Computed values

ordered CdSe0.6Te0.4 [Imm2]
functional: HSE06@PBE
calculated VBM–CBM gap: 0.94 eV
lab value: CdSe0.6Te0.4 (hexagonal, P63mc): band gap 1.55 eV (film, optical absorption)